TiVMoB2 (space group Pmc21, orthorhombic) / linear response in r2SCAN / e-ph coupling parameter λ from the r²SCAN meta-GGA: 0.16
K3Be2F7 (space group P21212), no spin / r2SCAN+rVV10 / mass density: 2.52 g/cm³ / cohesive energy per atom: 4.73 eV atom⁻¹
Tb2MgPd (space group P4/mmm, tetragonal) / r²SCAN (remark: 4f moments left out) / magnetic moment: 0.0 μB per atom
BaRu2P2 (space group I4/mmm, tetragonal) / PBEsol / λ_ep⟨(ħω)²⟩: 149 meV² / ω_log: 18.8 meV
Nb5N7 (space group Immm, orthorhombic) / PBEsol / magnetic moment: 0.0 μB per atom
Rb4Hg3Sn3F18 (space group C2/m, monoclinic) / r2SCAN+rVV10 / magnetic moment: 0.0 μB per atom
TlAs4O6(N3) (space group P6/mmm, hexagonal) / r2SCAN+rVV10 / formation enthalpy: -0.8 eV atom⁻¹
KZn2(BO3)Cl2 (space group R32, rhombohedral) / HSE06 / computed lowest direct bandgap: 5.96 eV
VIr2B2 (space group Cc) / r2SCAN, from the Fermi surface / directionally averaged Drude plasma energy: 1.89 eV
NaIn2Bi (space group Fm-3m) / r²SCAN / formation enthalpy: -0.1 eV atom⁻¹
Li2Ti4N5 (space group C2/m, monoclinic) / r²SCAN / formation enthalpy: -1.5 eV atom⁻¹
PdTl2Po2 (space group Pbam, orthorhombic) / r2SCAN+rVV10, from the optical spectrum / free-carrier plasma energy: 2.22 eV
IrInSn (space group F-43m, cubic) / r²SCAN / formation enthalpy: -0.3 eV atom⁻¹
δ′-niobium nitride (space group P63/mmc, hexagonal) / r²SCAN / intrinsic resistivity at 300 K: 18 μΩ·cm; vs experimental value: NbN (phase not stated): resistivity 58 μΩ cm
Ca2ThTe4 (space group Cmmm, orthorhombic) / r²SCAN / mass density: 5.24 g/cm³ / E_hull (compound itself excluded from the hull): 12 meV atom⁻¹ / cohesive energy per atom: 4.43 eV atom⁻¹
Zr3Ga (space group I-4, tetragonal) / PBE / formation enthalpy: -0.3 eV atom⁻¹
BaNdO(BO3) (space group Amm2) / r²SCAN / cell volume per atom: 15 Å3/atom
BiCd2As3Cl4 (space group Pm, monoclinic) / r2SCAN+D4 / magnetic moment: 0.0 μB per atom
MgPt (space group P213, cubic), compare: structure / LDA / LDA equilibrium volume: 15.39 Å3/atom / energy of formation ΔE_f (DFT-LDA): -0.701 eV atom⁻¹; vs experimental value: formation enthalpy -157 kJ/mol (give or take 0.022, at 298 K, by solution calorimetry)
potassium hexafluorotitanate (space group P-3m1, trigonal) / r²SCAN / mass density: 3.08 g/cm³ / E_hull (compound itself excluded from the hull): -58 meV atom⁻¹ / cohesive energy per atom: 4.83 eV atom⁻¹; vs experimental value: density 3.012 g/cm³ (trigonal, 288 K)
SrMgHg2 (space group Fm-3m, cubic) / r2SCAN, from the optical spectrum / free-carrier plasma energy: 6.46 eV
RbMgAlF6 (space group Imma, orthorhombic) / r²SCAN / mass density: 3.37 g/cm³ / E_hull (compound itself excluded from the hull): -20 meV atom⁻¹ / cohesive energy per atom: 4.99 eV atom⁻¹
ordered Rb0.25Na0.75MgF3 (space group Im-3, cubic) / r2SCAN, of the electrons alone, at long wavelengths / index of refraction: 1.403 / optical birefringence: 0.000
BaMg4Si2 (space group P42/mnm, tetragonal) / r²SCAN / magnetic moment: 0.0 μB per atom